Simulation summary

r2SCAN run on TiNb4C4 in C2/m finished: calculated density = 7.14 g/cm^3, decomposition energy (negative if stable) = -16 meV atom⁻¹, cohesive energy = 7.53 eV/atom, density of states at the Fermi level = 0.28 per eV per atom
r2SCAN run on L21 ErCu2In (331) finished: workfunction = 3.50 eV
HSE06 run on MoTeSe in P-3m1 finished: calculated energy gap = 0.88 eV
r2SCAN run on Y4ZnGa3 in Pmm2 finished: maximum on-site magnetic moment = 0.10 μ_B, saturation magnetization = 0.05 T, unsigned degree of spin polarisation at E_F = 24 %, E(lowest non-FM order) − E(FM) = 7 meV per magnetic atom
r2SCAN run on K2GeF6 in P-3m1 finished: E_f = -3.00 eV/atom [expt.: formation enthalpy = -2603 kJ/mol, or -2.998 eV per atom (at 298 K, by solution calorimetry)]
HSE06 run on AgScTe2 in P-421m finished: calculated energy gap = 1.02 eV
r2SCAN+rVV10 run on Ag8Se in I4/mmm finished: calculated density = 9.97 g/cm^3, decomposition energy (negative if stable) = 36 meV atom⁻¹, cohesive energy = 3.12 eV/atom, density of states at the Fermi level = 0.22 per eV per atom
phonons alone in r2SCAN, at 300 K run on BaZnSi in P63/mmc finished: r2SCAN electron mean free path at room temperature, including any spin-orbit correction = 9.9 nm, phonon-limited electrical resistivity at room temperature (r2SCAN, including any spin-orbit correction) = 59.70 μΩ-cm
r2SCAN run on LaZnTl in P63/mmc finished: cell volume per atom = 26.2 Å3/atom
r2SCAN+U run on PdCr2O6 in P42/mnm finished: bulk modulus = 242 GPa
PBEsol run on ScNbGaC in P-6m2 finished: logarithmically averaged phonon energy ħω_log = 20.3 meV, λ⟨ω²⟩ = 392 meV²
r2SCAN run on BaSi2-type strontium digermanide finished: cell volume per atom = 27.0 Å3/atom [expt.: SrGe2 (P-3m1): volume = 25.11 Å³/atom (diffraction)]
HSE06 without spin-orbit coupling, at 300 K run on Sr2Nb2O7 in Cmc21, carriers: electrons finished: m*_DOS (electrons, HSE06, no SOC) = 1.32 m_e
r2SCAN run on double perovskite Sr2CaUO6 finished: calculated density = 5.98 g/cm^3, decomposition energy (negative if stable) = -18 meV atom⁻¹, cohesive energy = 6.21 eV/atom
r2SCAN run on FeRh5Ga4 in R-3m finished: bulk modulus = 215 GPa
r2SCAN+rVV10, from the optical spectrum run on CoTe (cobalt monotelluride) in P63/mmc finished: intraband plasma frequency = 2.10 eV